Compound & Symmetry & Case & experiment & Functional & Remark & Result \\
\hline
Cd4Mg2S5Te & No. 156 & - & - & GGA-PBE & - & elastic Debye temperature 227.7 K \\
palladium cobalt silicide (PdCoSi4) & No. 123 & - & - & r²SCAN & without LO-TO splitting & highest zone-center phonon frequency 394 cm-1 \\
TaWS2Se2 & P3m1 & - & - & DFT-LDA & - & density of states within about 0.2 eV of the Fermi level 0.432 states/eV per atom \\
ordered SrZr0.25Ti0.75O3 & No. 47 & at 2 GPa & - & GGA-PBEsol & - & volume 12.3 Å³/atom \\
ordered Hf2.5Zr2.5Pt3 & No. 38 & +1.5% biaxial strain in the (001) plane & - & r²SCAN & - & longest distance from Zr to its first shell of neighbours 3.464 Å; strain normal to the (001) plane -1.369 % \\
ScAl2B5N8 & Cm & - & - & DFT-LDA & doubtful: it includes the strain energy of another functional's geometry & formation energy -1.20 eV/atom \\
cobalt indium antimonide (Co2InSb) & No. 4 & -1.5% uniaxial strain along [001] & - & r²SCAN & doubtful: the average over energy may be far from the value at the Fermi level itself, and can even change the other way & density of states within about 0.2 eV of the Fermi level 0.565 states/eV per atom \\
ordered CdS0.5Se0.5 & No. 156 & +1.5% uniaxial strain along [11-20] & - & GLLB-SC & - & calculated band gap 1.68 eV \\
cobalt nickel silicide (Co3Ni2Si10) & No. 12 & +1% uniaxial strain along [001] & - & GFN1-xTB (tight binding) & - & volume 14.1 Å³/atom \\
rubidium telluride (Rb2Te) & No. 194 & at 1.5 GPa & Rb2Te (phase not stated) at ambient pressure: band gap 3.3 eV & HSE & - & calculated band gap 2.75 eV \\
SrAl2HfO6 & R32 & - & - & HSE06@PBE & - & calculated smallest direct gap 5.504 eV \\
ordered Sr0.5Ca0.5TaO3 & No. 44 & - & - & r²SCAN & - & longest distance from Sr to its first shell of neighbours 3.157 Å \\
Mg7PbSe6Te2 & No. 38 & - & - & PET-MAD-S 1.6 (machine-learned potential) & - & volume 29.5 Å³/atom \\
trirutile-type MgTa2O6 & - & -0.8% uniaxial strain along [001] & - & GGA-PBEsol & - & energy relative to the unstrained cell 0.805 meV/atom; uniaxial stress, positive in tension -2.666 GPa \\
Cs2Sn2Cl3Br3 & Cm & - & CsSnCl1.5Br1.5 (alloy, Pm-3m): band gap 2.26 eV (diffuse reflectance) & DFT-LDA & doubtful: the gap is so narrow that the bands may be crossed or inverted & calculated smallest direct gap 0.020 eV \\
cobalt nickel silicide (CoNi3Si8) & No. 65 & - & - & GGA-PBEsol & - & density of states within about 0.4 eV of the Fermi level 0.191 states/eV per atom \\